First-principles data

| Formula | Space group | Case | Theory | Remark | Result | lab value |
|---|---|---|---|---|---|---|
| C₁₃H₁₆Ru | P1̄ | under 4 GPa | rVV10 | - | volume per atom 7.2 Å3/atom | C13H16Ru (P-1) at ambient pressure: volume = 8.54 Å³/atom (100 K, diffraction) |
| ilmenite-type ZnSnO3 | R-3 | +1% uniaxial strain along [0001] | r2SCAN meta-GGA | - | calculated smallest direct gap 2.215 eV | unstrained ZnSnO3 (R-3): optical gap = 3.7 eV (at an unstated temperature, by optical absorption) |
| Ti3Co13 | P-6m2 | at 4 GPa | r2SCAN meta-GGA | doubtful | density of states N(E) averaged over approximately EF ± 0.4 eV 0.739 states/eV per atom; DOS spin polarization near EF -71.01 %; maximum site-projected spin moment 1.914 Bohr magnetons | - |
| Sr₂Ga₂Bi | Cmmm | (001)-plane biaxial strain: +2% | HSE06 hybrid DFT | - | calculated E_gap 0.00 eV | - |
| SrCa₃O₄ | Pm3̄m | - | r2SCAN meta-GGA | - | Hill shear modulus 74.60 GPa; E_VRH 182.4 GPa; stiffness matrix element C11 218.6 GPa; stiffness matrix element C12 55.26 GPa; stiffness matrix element C44 70.22 GPa | - |
| MnTe₂ | P6₃mc | - | TPSS | - | magnetic moment per atom 1.04 μ_B/atom | - |
| NaGaSbH | P6₃mc | - | HLE16 | - | directional harmonic mean hole mass ⟨1/mh*⟩⁻¹ 0.206 m_e; median energy of optical transitions 3.606 eV | - |
| Sr₂Zn₃Ga₄Si | P4̄m2 | (001)-plane biaxial strain: -0.8% | r2SCAN meta-GGA | - | perpendicular strain ε⊥ along the (001) normal 0.633 % | - |
| K2CdGe | Cmcm | - | HSE06 hybrid DFT | - | calculated E_gap 0.43 eV | - |
| Na₃Ag₃As₂ | R3̄m | in the Na₃Ag₃Sb₂ lattice | AM05 | - | calculated E_gap 0.48 eV | - |
| Ir₅InAl₄ | P4/mmm | - | DFT (PBEsol) | - | bulk modulus 231 GPa | - |
| CuAu-ordered InGaP₂ | - | - | DFT (PBEsol) | - | average electron effective mass 0.08 m_e | InGaP2 (alloy, F-43m): electron mass = 0.092 m_e (film, optically detected cyclotron resonance) |
| Cu₂ZnSiSSe₃ | Cc | - | DFT (PBEsol) | - | calculated E_gap 0.45 eV | - |
| In2ZnSiO4 | C2/m | - | r2SCAN meta-GGA | - | minimum first-shell coordination distance d_min of In 2.224 angstrom; longest In–neighbour distance in the first coordination sphere 2.309 angstrom | - |
| In₂B₃N₅ | I4̄m2 | - | HSE06 hybrid DFT | - | calculated E_gap 1.70 eV | - |
| MgCoSn | P4/nmm | - | WC | - | density of states N(E) averaged over approximately EF ± 0.2 eV 0.740 states/eV per atom; maximum site-projected spin moment 0.000 Bohr magnetons | - |
| Nb₄CrOsB₄ | P4/m | - | OFR2 | - | volume per atom 11.5 Å3/atom | - |
| SrEu₄Mg | P4/mmm | in the SrCa₄Mg lattice | DFT (PBEsol) | - | stiffness matrix element C44 18.38 GPa; maximum site-projected spin moment 7.274 Bohr magnetons; polycrystalline Poisson's ratio ν (Hill average) 0.206; polycrystalline longitudinal sound velocity 2.396 km/s; transverse acoustic velocity vT in polycrystalline form 1.457 km/s; Debye temperature (elastic) 141.2 K | - |
| HfVMo₂N₄ | P3m1 | (0001)-plane biaxial strain: -0.5% | DFT (PBEsol) | - | volume per atom 9.8 Å3/atom | - |
| Ba₂CuSi₂O₇ | P4̄2₁m | under 6 GPa | r2SCAN+rVV10 | - | magnetic moment per atom 0.08 μ_B/atom | - |
| Nb2CrFe3 | P63/mmc | - | DFT (PBEsol) | - | stiffness matrix element C13 169.7 GPa; stiffness matrix element C33 369.8 GPa; stiffness matrix element C44 90.17 GPa; maximum site-projected spin moment 0.722 Bohr magnetons; polycrystalline Poisson's ratio ν (Hill average) 0.322; polycrystalline longitudinal sound velocity 6.548 km/s | - |
| Ta₃Ag₂ | I4/mmm | - | r2SCAN+rVV10 | - | volume per atom 17.3 Å3/atom | - |
| SnCdSSe | P2/m | (001)-plane biaxial strain: -1.6% | r2SCAN meta-GGA | doubtful: the gap is so narrow that the bands may be crossed or inverted | calculated E_gap 0.05 eV | - |
| Sm₂Cu₂In | Cmmm | in the Sm₂Ni₂In lattice | DFT (PBEsol) | - | density of states N(E) averaged over approximately EF ± 0.2 eV 3.767 states/eV per atom; DOS spin polarization near EF 85.72 %; maximum site-projected spin moment 5.445 Bohr magnetons | - |